Q: What does DFT (PBEsol) give for ordered In0.5Al0.5N (P3m1) (-0.5% biaxial strain in the (11-20) plane)?
A: The energy relative to the unstrained cell is 0.653 meV/atom and the mean in-plane stress, positive in tension is -1.568 GPa.

Task: estimate the PBEsol+D3 result for Mg4SeO3 (Pm-3m).
Answer: hole mass (harmonic mean over directions) 0.613 m_e, shear modulus (Hill average) 82.91 GPa, Young's modulus (Hill average) 198.4 GPa, highest zone-centre vibration of the computed cell 574.0 cm⁻¹, Poisson's ratio (Hill average) 0.196 and longitudinal speed of sound in a polycrystal 7.688 km/s

Task: estimate the PET-OMAD-S (machine-learned potential) result for HfPdAuIn (Imm2).
Answer: volume 17.9 Å³/atom

Task: estimate the r2SCAN meta-GGA result for Cs2WO2S2 (C2/c).
Answer: lattice constant a 12.02 Å, lattice constant b 7.741 Å, density 4.417 g/cm³, mean distance to the nearest neighbour 2.268 Å, β of the conventional cell 120.4 ° and shortest distance from W to its first shell of neighbours 1.759 Å

Q: What does HSE12s give for ordered ZrAgAl0.5Ga0.5 (P-6m2)?
A: The volume is 18.5 Å³/atom.

Task: estimate the SevenNet-0 (machine-learned potential) result for CaNiZn4 (P-6m2) (remark: without LO-TO splitting).
Answer: highest zone-center phonon frequency 232 cm-1

Task: estimate the PET-OMAD-S (machine-learned potential) result for Rh2Ni (Immm).
Answer: bulk modulus 258 GPa

Task: estimate the PET-MAD-S 1.6 (machine-learned potential) result for NaMg2AlTe4 (I-42m).
Answer: shear modulus (Hill average) 11.29 GPa, Young's modulus (Hill average) 30.29 GPa, elastic constant C11 46.17 GPa, elastic constant C12 25.88 GPa, elastic constant C13 27.69 GPa and elastic constant C33 34.76 GPa

Task: estimate the r2SCAN meta-GGA result for Ag2ZnSiS2Se2 (Fmm2).
Answer: formation energy -0.51 eV/atom

Task: estimate the r2SCAN meta-GGA result for CsYHgF6 (P312) (+1% uniaxial strain along [0001]) (remark: without LO-TO splitting).
Answer: highest zone-center phonon frequency 445 cm-1

Task: estimate the r2SCAN meta-GGA result for SrGaN (P4/nmm) (-3% uniaxial strain along [100]) (remark: doubtful).
Answer: lowest optical phonon at the zone centre (negative if imaginary) 57.32 cm⁻¹

Task: estimate the HISS result for Mg2Cd2S3Te (R3m).
Answer: calculated band gap 1.75 eV

Q: What does r2SCAN+D3(BJ)-ATM give for LaLi2InO4 (P-3m1)?
A: The mean electronic relative permittivity is 3.528, the long-wavelength refractive index (mean over directions) is 1.878 and the birefringence (extraordinary less ordinary index) is -0.318.

Task: estimate the PET-OMat-S+D3(BJ) (machine-learned potential) result for rhombohedral InSe (-2% biaxial strain in the (0001) plane).
Answer: energy relative to the unstrained cell 5.549 meV/atom and mean in-plane stress, positive in tension -1.552 GPa

Task: estimate the HSE06 hybrid DFT result for Na2MnSnS4 (I-4) (remark: doubtful: it relaxed to a cell whose proportions differ from the given one's by over 8%).
Answer: calculated band gap 3.08 eV
When NaSn0.5Mn0.5S2 (alloy, trigonal, R-3m) is measured, the band gap is 0.7 eV.

Q: What does r2SCAN+rVV10 give for HfMoTi2S8 (P3m1)?
A: The density is 4.421 g/cm³, the mean distance to the nearest neighbour is 2.449 Å, the lattice constant a is 3.430 Å, the lattice constant c is 23.10 Å and the mean distance from the Mo site to its 6 nearest neighbours is 2.452 Å.

Q: What does DFT-LDA give for Ga2TaAsO8 (Cmmm) (-3.6% biaxial strain in the (010) plane)?
A: The volume is 9.5 Å³/atom.

Task: estimate the r2SCAN meta-GGA result for ordered CsAuSe0.5Te0.25S0.25 (Imm2).
Answer: formation energy -0.88 eV/atom

Q: What does r2SCAN meta-GGA give for Ti6LiZn2Sn3 (C2/m)?
A: The longitudinal speed of sound in a polycrystal is 5.461 km/s, the transverse speed of sound in a polycrystal is 3.099 km/s and the elastic Debye temperature is 397.7 K.

Q: What does vdW-DF3-opt1 give for Ba2O5I (C2) (on the lattice of Sr2O5I)?
A: The density of states within about 0.2 eV of the Fermi level is 0.417 states/eV per atom.

Task: estimate the DFT (PBEsol) result for CaPt2GaGe (I4mm).
Answer: volume 18.1 Å³/atom

Q: What does r2SCAN+D3(BJ)+SOC give for InTaO4 (Pnc2)?
A: The volume is 12.0 Å³/atom.
Experimentally, InTaO4 (P2/c) has a volume of 11.98 Å³/atom (diffraction).

Q: What does r2SCAN meta-GGA give for ordered Cs0.5K0.5TaO3 (Fm-3m)?
A: The formation energy is -2.78 eV/atom.

Q: What does HSE06 hybrid DFT give for ordered Mg0.5Zn0.5Cl (C2/m)?
A: The lattice constant a is 6.256 Å, the lattice constant b is 3.612 Å, the lattice constant c is 10.68 Å, the density is 2.253 g/cm³, the mean distance to the nearest neighbour is 2.776 Å and the mean distance from Zn to its 12 nearest neighbours is 4.001 Å.

Task: estimate the DFT-LDA result for ordered Ga2Te1.5Se1.5 (P1) (at 6 GPa).
Answer: calculated band gap 0.89 eV

Q: What does r2SCAN+D3(BJ)-ATM give for Rb6OTe2 (Fm-3m)?
A: The formation energy is -1.22 eV/atom.

Q: What does SCAN give for D022 TaAl3 (I4/mmm)?
A: The density of states within about 0.2 eV of the Fermi level is 0.153 states/eV per atom and the mean Fermi velocity is 3.389 10⁵ m/s.

Task: estimate the DFT (PBEsol) result for Ag2HgSnS2TeSe (P1).
Answer: formation energy -0.19 eV/atom

Q: What does PET-OMat-S+D3(BJ) (machine-learned potential) give for ZnGeO3 (Amm2) (+0.8% uniaxial strain along [010])?
A: The energy relative to the unstrained cell is 0.564 meV/atom and the uniaxial stress, positive in tension is 1.534 GPa.

Task: estimate the DFT-LDA result for Ta2TiIr (Fm-3m).
Answer: lowest optical phonon at the zone centre (negative if imaginary) 158.6 cm⁻¹

Task: estimate the DFT-LDA result for ordered PbZnS1.5Se0.5 (R-3m).
Answer: density of states within about 0.2 eV of the Fermi level 0.068 states/eV per atom

Q: What does HLE17 give for Cd2MnS3 (P63mc) (remark: not the ground state)?
A: The net magnetic moment is 0.83 μB/atom.